HSEsol run on triclinic Ti2NbVO8 (No. 1) finished: calculated widest gap near the Fermi level = 2.159 eV, calculated gap between filled and empty levels = 0.715 eV, largest spin moment on one atom = 1.333 μB
PBE+D3(BJ) run on trigonal Mo2Se3Te (No. 156), neutral H_i, supercell of 24 atoms finished: calculated widest gap near the Fermi level = 0.371 eV, calculated gap between filled and empty levels = 0.000 eV [observed: Mo2Se3Te (alloy, P63/mmc): optical gap 1.42 eV (1 layer, photoluminescence peak)]
DFT (PBE) run on trigonal GaAlN2 (No. 156), neutral V_Al (site 2 of 3), supercell of 48 atoms (remark: doubtful: the moment doesn't fit the electron count, so bands are partly filled on this k-mesh) finished: calculated widest gap near the Fermi level = 1.032 eV, calculated gap between filled and empty levels = 0.000 eV
DFT-LDA run on GeSi3O8 (C2/m), Al substituting for Si (site 2 of 2), 11.1% Al finished: calculated widest gap near the Fermi level = 3.674 eV, calculated gap between filled and empty levels = 0.000 eV
HSE06@PBE run on cubic AlIn3P4 (No. 215), neutral P_In, supercell of 32 atoms finished: calculated widest gap near the Fermi level = 0.806 eV, calculated gap between filled and empty levels = 0.806 eV [observed: AlIn3P4 (alloy, P63mc): band gap 2.05 eV (nanostructure, 300 K, cathodoluminescence)]
DFT (PBEsol) run on tetragonal MgZn3O4 (No. 121), Ga_Zn (site 1 of 2), substitution level 1/12 finished: calculated widest gap near the Fermi level = 1.158 eV, calculated gap between filled and empty levels = 0.000 eV [observed: Mg0.25Zn0.75O (alloy, wurtzite, P63mc): band gap 3.8 eV (film, 300 K, optical absorption)]
revPBE+D3 run on 4H-SiC (P63mc) finished: calculated widest gap near the Fermi level = 2.226 eV, calculated gap between filled and empty levels = 2.226 eV [observed: band gap 3.2 eV (4H, scanning tunnelling spectroscopy)]
PBE0@PBE run on hexagonal WMoSe2Te2 (No. 187), S_Te, substitution level 1/8 finished: calculated widest gap near the Fermi level = 1.928 eV, calculated gap between filled and empty levels = 1.928 eV
SCAN run on zinc-blende GaN, Hg_Ga, substitution level 1/16 finished: calculated widest gap near the Fermi level = 1.496 eV, calculated gap between filled and empty levels = 0.000 eV [observed: undoped GaN (zincblende, F-43m): band gap 3.23 eV (direct, modulated photoreflectance)]
HSE06 hybrid DFT run on orthorhombic W3MoSe8 (No. 25) finished: calculated widest gap near the Fermi level = 1.337 eV, calculated gap between filled and empty levels = 1.337 eV
HSE06 hybrid DFT run on orthorhombic W3MoS8 (No. 25), Sb_S (site 1 of 4), substitution level 1/16 finished: calculated widest gap near the Fermi level = 0.968 eV, calculated gap between filled and empty levels = 0.000 eV [observed: Mo0.25W0.75S2 (alloy, P63/mmc): optical gap 1.9 eV (1 layer, reflectance contrast at room temperature)]
HSEsol run on monoclinic Ge4STeSe2 (No. 6) finished: calculated widest gap near the Fermi level = 1.137 eV, calculated gap between filled and empty levels = 1.137 eV
r2SCAN+rVV10 run on Sc2AlN3 (P4/mmm), Se substituting for N (next to 2 Al and 4 Sc), 1 in 24 finished: calculated widest gap near the Fermi level = 0.619 eV, calculated gap between filled and empty levels = 0.000 eV
HSE06@PBE run on monoclinic GeSi2N4 (No. 9) finished: calculated widest gap near the Fermi level = 4.967 eV, calculated gap between filled and empty levels = 4.967 eV
optB88-vdW run on hexagonal MoSSe (No. 187), Al_Mo (next to 6 S), substitution level 1/8 finished: calculated widest gap near the Fermi level = 0.562 eV, calculated gap between filled and empty levels = 0.000 eV [observed: MoSSe (P3m1): optical gap 1.78 eV (film, 1 layer, 0 K, photoluminescence of the neutral exciton)]
DFT (PBEsol) run on monoclinic Zn5S3Se2 (No. 8) finished: calculated widest gap near the Fermi level = 1.420 eV, calculated gap between filled and empty levels = 1.420 eV
DFT (PBEsol) run on rhombohedral MgZnSnGeO6 (No. 146), Cd_Zn, substitution level 1/4 finished: calculated widest gap near the Fermi level = 2.238 eV, calculated gap between filled and empty levels = 2.238 eV
MS2 run on In2AlGaO6 (R3), neutral Li interstitial, 40-atom cell finished: calculated widest gap near the Fermi level = 1.969 eV, calculated gap between filled and empty levels = 0.000 eV
HSEsol run on anatase-type ZrO2 (No. 141), P_O, substitution level 1/20 finished: calculated widest gap near the Fermi level = 1.863 eV, calculated gap between filled and empty levels = 1.863 eV, net spin moment of the cell = 1 μB, largest spin moment on one atom = 0.396 μB [observed: undoped ZrO2 (phase not stated): band gap 5.8 eV (indirect)]
optB88-vdW run on alpha-CaAlF5 (No. 15), neutral O_i, supercell of 28 atoms finished: calculated widest gap near the Fermi level = 3.306 eV, calculated gap between filled and empty levels = 3.306 eV
DFT (PBE) run on cubic AlAs finished: calculated widest gap near the Fermi level = 1.445 eV, calculated gap between filled and empty levels = 1.445 eV [observed: band gap 2.16 eV]
DFT (PBE) run on trigonal WMoS2Se2 (No. 156) finished: calculated widest gap near the Fermi level = 0.634 eV, calculated gap between filled and empty levels = 0.634 eV [observed: WMoS2Se2 (alloy, P63/mmc): optical gap 1.74 eV (nanostructure, UV-Vis absorbance)]
HSE06 hybrid DFT run on rhombohedral Al2O3 (No. 148), Ce_Al (site 2 of 3), substitution level 1/16 finished: calculated widest gap near the Fermi level = 3.476 eV, calculated gap between filled and empty levels = 3.195 eV, net spin moment of the cell = 1 μB, largest spin moment on one atom = 0.974 μB [observed: undoped Al2O3 (hR10, R-3c): band gap 8.7 eV (ceramic, >99% purity)]
r2SCAN meta-GGA run on monoclinic GeSi3 (No. 8), As_Ge (site 2 of 2), with 25% arsenic finished: calculated widest gap near the Fermi level = 0.359 eV, calculated gap between filled and empty levels = 0.000 eV
HSE03 run on rhombohedral Mg3Zn2O5 (No. 166) finished: calculated widest gap near the Fermi level = 4.483 eV, calculated gap between filled and empty levels = 4.483 eV
DFT (PBEsol) run on rutile TiO2 (No. 136), Nb_Ti, substitution level 1/8 finished: calculated widest gap near the Fermi level = 1.984 eV, calculated gap between filled and empty levels = 0.000 eV [observed: undoped TiO2 (P42/mnm): band gap 2.98 eV (powder, diffuse reflectance)]
HSE06@PBE run on rock-salt PbSe (No. 225) finished: calculated widest gap near the Fermi level = 0.716 eV, calculated gap between filled and empty levels = 0.716 eV [observed: band gap 0.28 eV (cubic)]
vdW-DF run on CdI2-type HfSe2, neutral H_i, +0.8% biaxial strain in the (0001) plane, 27-atom supercell finished: calculated widest gap near the Fermi level = 0.515 eV, calculated gap between filled and empty levels = 0.000 eV [observed: HfSe2 (P-3m1): band gap 1.13 eV (n-type)]
DFT (PBEsol) run on GaAlSb2 (P3m1) finished: calculated widest gap near the Fermi level = 0.401 eV, calculated gap between filled and empty levels = 0.401 eV
PBE+D4 run on Ga2Al4As3Sb3 (Cm), Se substituting for Sb (site 1 of 3), 11.1% Se finished: calculated widest gap near the Fermi level = 0.514 eV, calculated gap between filled and empty levels = 0.000 eV
WC run on rhombohedral ZrSiC2 (No. 160), neutral Zr_Si, supercell of 28 atoms finished: calculated widest gap near the Fermi level = 0.827 eV, calculated gap between filled and empty levels = 0.827 eV
HSE06@PBE run on β-Si3N4 finished: calculated widest gap near the Fermi level = 5.731 eV, calculated gap between filled and empty levels = 5.731 eV [observed: Si3N4 (γ, spinel, Fd-3m): band gap 5.05 eV]